Computed values

DFT-HSE06 predicts that a LaAg₂Zn(112̄0) slab [R3̄m] (t_film = 11.4 Å) has a vacuum work function of 3.53 eV.

DFT-PBEsol predicts that an YZr₂Ga(001) slab [Cmcm] (t_film = 8.3 Å) has a DOS within ~0.2 eV of EF of 1.212 states/eV per atom.

SevenNet-l3i5 (machine-learned potential) predicts that La₂Au₆Al [P3̄m1] has a heat of formation of -0.72 eV/atom.

DFT-PBEsol gives Ga substituting for Al (next to 12 Sc) in Sc5Al3 [C2/m] (1 in 12) (remark: doubtful: it relaxed to a cell whose proportions differ from the given one's by over 8%) a ΔE_sub of -0.32 eV.

When CoFe0.5Al0.5 (Pm-3m) is measured, the ordered moment is 2.68 μB (film, 10 nm, for Fe, 300 K, XMCD sum rules). HLE17 predicts that full-Heusler Co₂FeAl has a DOS within ~0.4 eV of EF of 0.281 states/eV per atom, a spin polarization P close to the Fermi level of 12.97 % and a maximum spin magnetic moment on a single atom of 2.892 μB.

DFT-r2SCAN gives a sheet of Mo2SSe2Te (remark: doubtful) a conduction band minimum below the vacuum level of 4.17 eV.

HISS gives Cd substituting for Zn (site 3 of 3) in Zn7Al [P-6m2] (1 in 21) a DOS within ~0.4 eV of EF of 0.169 states/eV per atom.

DFT-r2SCAN gives WMo₃Ge₅Si₃ [P4mm] a DOS within ~0.4 eV of EF of 0.162 states/eV per atom.

Measurements on CdTe (phase not stated) find an ionisation energy of 5.78 eV (photothreshold). vdW-DF-cx gives a CdTe(101) slab [P4₂/mnm] (t_film = 11.9 Å) an ionization potential of 5.35 eV.

As measured, SnO2 (P42/mnm) has a volume of 11.91 Å³/atom (diffraction). DFT-PBEsol gives pyrite-type SnO₂ an atomic volume of 11.2 Å³ per atom.

DFT (LDA) predicts that the neutral point defect Teᵢ in MgMnTeO₆ [P312] (periodic cell with 27 atoms) (remark: not the ground state) has a net spin magnetisation per cell of 7 μB and a maximum spin magnetic moment on a single atom of 2.365 μB.

DFT-r2SCAN gives the point defect Zn(Ag) (site 2 of 4) in AgVO₃ [P1] (substituted fraction x = 1/8) a ΔE_sub of -1.12 eV.

As measured, ZrSiO4 (I41/amd) has a band gap of 7.1 eV (estimate from synchrotron-excited luminescence spectra). M05-2X gives zircon-type ZrSiO₄ a calculated largest gap near EF of 10.12 eV and a calculated ε(lowest unoccupied) − ε(highest occupied) of 10.12 eV.

HSE12s predicts that a 2D sheet of Hf₂Ti₂SnS₁₀ [C2/m] (layer number N = 1) has a calculated direct band gap of 1.762 eV and a mh* (harmonic average over directions) of 0.315 m₀.

DFT-r2SCAN predicts that Lu₂V₃O₈ [C2/m] has an atomic volume of 11.6 Å³ per atom.

DFT-PBEsol gives Fr₂AgF₆ [Fm3̄m] (remark: doubtful: the average over energy may be far from the value at the Fermi level itself, and can even change the other way) a DOS within ~0.4 eV of EF of 0.611 states/eV per atom.

DFT-r2SCAN predicts that ScHI₂ [R3m] (remark: doubtful) has an effective mass of electrons of 1.06 m₀.

DFT-HSE06 gives a Sc₄InC₂S(112̄0) slab [P6̄m2] (t_film = 5.0 Å) a vacuum work function of 3.31 eV.

DFT-PBEsol gives the point defect Mg(Al) in B20 PtAl (6.25% Mg doping) a DOS within ~0.4 eV of EF of 0.282 states/eV per atom.

DFT-r2SCAN gives Hf₂PSe₂ [R3̄m] a DOS within ~0.2 eV of EF of 0.277 states/eV per atom.

HSE06+D3 gives a sheet of CaI2 [R-3m] (2 layers) a conduction band minimum below the vacuum level of 2.45 eV.

HISS+SOC gives an InGa₂P₃(100) slab [C2] (t_film = 5.9 Å) a calculated direct band gap of 1.442 eV.

SCAN+rVV10 gives a neutral Hf vacancy (next to 6 Se) in Hf3Zr2S6Se4 [P3m1] (45-atom cell) (remark: doubtful: the moment doesn't fit the electron count, so bands are partly filled on this k-mesh) a net spin magnetisation per cell of 3.028 μB and a maximum spin magnetic moment on a single atom of 0.335 μB.

DFT-HSE06 predicts that the point defect P(S) (next to 1 Mg and 3 Zn) in MgZn₃S₂Te₂ [Pm] (substituted fraction x = 1/8) (remark: doubtful: the k-mesh, or the interpolation on it, may be too coarse) has a calculated largest gap near EF of 1.527 eV.

HSE12 gives a BaIrAs₂(100) slab [Cmcm] (t_film = 11.5 Å) a calculated E_gap of 0.00 eV.

DFT-PBEsol predicts that a Si₂CGe(010) slab [Cm] (t_film = 5.0 Å) has a calculated E_gap of 0.00 eV.

DFT-r2SCAN gives Bi substituting for Sb (site 4 of 6) in In5GaSb6 [Cm] (1 in 18) a calculated ε(lowest unoccupied) − ε(highest occupied) of 0.000 eV.

DFT-r2SCAN gives the point defect Au(Hg) in stannite Cu₂HgSiTe₄ (substituted fraction x = 1/5) an a of 6.124 Å, a mean dopant-site bond length (CN = 4) of 2.735 Å and a ΔV/V (per-atom volumes) of -0.947 %.

SevenNet-0 (machine-learned potential) gives the neutral point defect V(Mg) in Mg₂Cr₃GaS₈ [R3̄m] (28-atom supercell, referenced to the pure elements) (remark: not the ground state) a defect formation energy of 3.01 eV.

DFT-r2SCAN predicts that Sn-site vanadium in ilmenite CdSnO₃ (substituted fraction x = 1/8) has an a of 5.445 Å, a cell length c of 14.99 Å, a mean dopant-site bond length (CN = 6) of 1.964 Å and a ΔV/V (per-atom volumes) of -1.336 %.

r2SCAN+SOC predicts that a NbW₃Mo₆(010) slab [P2₁/m] (t_film = 8.9 Å) (remark: doubtful: it includes the strain energy of another functional's geometry) has a γ_surf of 3.12 J m-2.

r2SCAN+rVV10 predicts that the point defect Co(Ir) in Ba₂Ir₃O₉ [I23] (substituted fraction x = 1/6) (remark: doubtful: it includes the strain energy of another functional's geometry) has a ΔE_sub of -0.55 eV.